PET-OMat-S (machine-learned potential) gives SnWTi$_2$ (Cmcm) (strained +2.25% in shear between [010] and [001]) an E(ε) − E(0) of 1.488 meV atom⁻¹ and a shear component of the stress tensor of 1.220 GPa.
r²SCAN+D3(BJ) gives C$_9$H$_5$F$_3$MoO$_3$ (P1) a lowest q = 0 optical phonon frequency ν$_{opt}$ (minus sign if imaginary) of 37.90 cm-1.
HSE predicts that Sn2C (Fm-3m) has a ΔE$_f$ of 1.58 eV atom⁻¹.
rev-vdW-DF2 gives PtTiTe$_4$ (P-3m1) a ΔE$_f$ of -0.52 eV atom⁻¹.
DD-PBE0 predicts that NbYSrBaO$_6$ (I-4) has a theoretical E$_g$ of 5.20 eV.
GGA-PBEsol gives Heusler Co$_2$MnSi (Fm-3m) a volume of 10.7 Å³/atom. Experiment gives it a volume of 11.09 Å³/atom (diffraction).
r²SCAN+D3(BJ) predicts that ordered Ta$_{0.5}$Nb$_{0.5}$I$_3$Br (C2) (under uniaxial strain of -1.5% in the [010] direction) has an E(ε) − E(0) of 1.754 meV atom⁻¹ and an applied uniaxial stress (σ > 0 for tension) of -1.101 GPa.
r²SCAN gives Al$_3$Cu$_2$IrHf$_3$ (P-62m) (at a pressure of 12 GPa) an a-axis lattice constant of 6.326 angstrom, a unit-cell parameter c of 3.977 angstrom, a mass density of 11.27 g/cm^3, a ⟨d$_{NN}$⟩ of 2.525 angstrom and an average nearest-neighbor distance at the 9-coordinate Cu site of 2.637 angstrom.
BEEF-vdW predicts that V$_2$CaO$_5$ (Pmmn) (remark: not the ground state) has a total magnetic moment per atom of 0.25 μB per atom.
r²SCAN+SOC gives ZrIrAs (P-43m) a ΔE$_f$ of -0.63 eV atom⁻¹.
r²SCAN predicts that triclinic copper(II) tungstate (P-1) (under uniaxial strain of +2% in the [001] direction) has an a-axis lattice constant of 4.684 angstrom, a lattice parameter b of 4.877 angstrom, a unit-cell parameter c of 5.994 angstrom, a mass density of 7.650 g/cm^3, a ⟨d$_{NN}$⟩ of 1.852 angstrom and a minimum first-shell distance around Cu of 1.908 angstrom. Experiment gives CuWO4 (P-1) a = 4.71, b = 5.845, c = 4.888 Å (on the paper's own axes). Experiment gives unstrained CuWO4 (P-1) a density of 7.5 g/cm³ (298 K).
HSE06+BSE gives C$_4$H$_8$N$_2$O$_3$ (P2$_1$) an E$_B$ of the lowest-lying direct exciton of 2.913 eV, an optical gap (lowest bright exciton) of 5.153 eV and a n(589 nm) with excitonic effects of 1.709.